Calculations on Zn2PbSe4 (space group No. 82) with MACE-MPA-0 (machine-learned potential) yield a GH of 14.74 GPa, a Young's modulus E in the Hill approximation of 38.29 GPa, a c11 of 41.64 GPa, a c12 of 27.87 GPa, a c13 of 25.30 GPa and a c33 of 45.46 GPa.
With HSE06 hybrid DFT, we obtain for HfO2 (space group No. 29) (-0.75% uniaxial strain along [001]) a theoretical electronic band gap of 6.1 eV. Experimentally, unstrained HfO2 (phase not stated) has a band gap of 5.8 eV.
With HSE06 hybrid DFT, we obtain for ZrTi3O8 (space group Pm) a theoretical smallest direct gap of 4.258 eV.
Calculations on C18H10Br2N2O4 (space group P21/c) (at 1 GPa) with PET-MAD-S 1.6+D3(BJ) (machine-learned potential) (remark: doubtful: the cell's symmetry or starting geometry may have kept it from a lower structure; without LO-TO splitting) yield a maximum zone-center phonon frequency (no LO-TO splitting) of 3212 cm⁻¹.
With MACE-MPA-0 (machine-learned potential), we obtain for PbRuO3 (space group P21/m) (remark: doubtful: it relaxed to a cell whose proportions differ from the given one's by over 8%) a bulk modulus K of 76 GPa. Measurements on PbRuO3 (orthorhombic perovskite Pbnm, Pnma) find a bulk modulus of 189.8 GPa (powder, 300 K, synchrotron XRD in diamond anvil cell).
With HSE06 hybrid DFT, we obtain for MgVO2 (space group No. 12) a largest atomic spin magnetic moment of 2.567 μ_B.
With PET-OMat-S (machine-learned potential), we obtain for Zr4CoGa3 (space group No. 25) a bulk modulus K of 117 GPa.
Calculations on SrNi2SiGe (space group No. 107) with DFT (PBEsol) yield a ρ_calc of 6.072 g/cm³, a ⟨dNN⟩ of 2.483 Å, a unit-cell edge length a of 4.077 Å, a lattice constant c of 10.06 Å and an average nearest-neighbor distance at the 4-coordinate Ni site of 2.324 Å.
Calculations on LiAgAlInS4 (space group I-4) with r2SCAN meta-GGA yield a bulk modulus K of 52 GPa.
Calculations on Ni5Cu2Au2 (space group No. 71) (+2% biaxial strain in the (001) plane, other dimensions held) with PET-OMat-S (machine-learned potential) yield an E(ε) − E(0) of 11.45 meV atom⁻¹ and an avg. in-plane stress (+ = tension) of 6.929 GPa.
With DD-r²SCANH, we obtain for MgGaSiN3 (space group Cc) a theoretical electronic band gap of 5.7 eV.
Calculations on TaTi5Co2 (space group P-4m2) with vdW-DF-cx yield a theoretical electronic band gap of 0.0 eV.